Simulation summary

When alpha-Si3N4 (P31c) (+2% biaxial strain in the (0001) plane, other dimensions held) is calculated with DFT-PBEsol, the theoretical energy gap is 4.2 eV. Measurements on unstrained Si3N4 (P31c) find an optical gap of 5.6 eV (powder, diffuse reflectance edge).
We ran DFT-PBEsol on PtPd<sub>3</sub>SiGe<sub>3</sub> (Pm) and found that its N(E) within ~0.2 eV of E<sub>F</sub> is 0.265 states/eV per atom.
When Li8SiGeO8 (Amm2) (+1.6% uniaxial strain along [010]) is calculated with DFT-PBEsol, the m<sub>e</sub>* is 0.63 m_e.
When Ca3ZnO4 (P4/mmm) is calculated with SevenNet-l3i5 (machine-learned potential), the bulk modulus K is 109 GPa.
We ran DFT-PBE on Al<sub>7</sub>As<sub>4</sub>Sb<sub>3</sub> (R3m) (under biaxial strain of +1% in the (0001) plane) and found that its ε<sub>zz</sub> (z normal to the (0001) plane) is -0.486 %.
When NaInGeS<sub>4</sub> (P6<sub>3</sub>) is calculated with GLLB-SC, the m<sub>e</sub>* is 0.24 m_e.
We ran DFT (r2SCAN) on Ru4Ge3Si (R3) and found that its V/N is 14 Å³/atom.
When KBa<sub>4</sub>Sb<sub>3</sub>O (I4/mcm) is calculated with DFT-PBE, the V/N is 37 Å³/atom.
We ran rev-vdW-DF2 on MoO3 (Cmcm) and found that its energy relative to the P21/c phase is 45.75 meV atom⁻¹.
We ran DFT-PBEsol on Heusler MoCo<sub>2</sub>Ge and found that its net magnetization is 0.6 μ_B/atom.
When TiO<sub>2</sub> (P3<sub>1</sub>21) is calculated with hybrid DFT (HSE06), the theoretical min. direct gap is 5.149 eV. When TiO2 (anatase, I41/amd) is measured, the smallest direct gap is 3.98 eV (experiment quoted from earlier work).
When GaAl<sub>2</sub>PAs<sub>2</sub> (P3m1) is calculated with DFT-PBE (remark: doubtful), the ε(0) is 12.
We ran HSE06@PBE on an isolated sheet of Bi<sub>2</sub>Sb<sub>4</sub>Se<sub>6</sub>Te<sub>3</sub> (-2.4% in-plane biaxial strain) and found that its theoretical min. direct gap is 1.629 eV.
When Sr<sub>2</sub>CP<sub>2</sub>Cl<sub>2</sub> (C2/m) (under biaxial strain of -2% in the (001) plane) is calculated with GLLB-SC (remark: doubtful), the m<sub>e</sub>* is 3.05 m_e.
When Ba<sub>2</sub>Cr<sub>2</sub>SiO<sub>7</sub> (P2<sub>1</sub>) is calculated with PBE+U, the largest local magnetic moment (spin contribution) is 2.980 μB.
When CdHgSnSe<sub>4</sub> (I-4) is calculated with GLLB-SC, the directional harmonic mean hole mass ⟨1/m<sub>h</sub>*⟩⁻¹ is 0.211 m_e.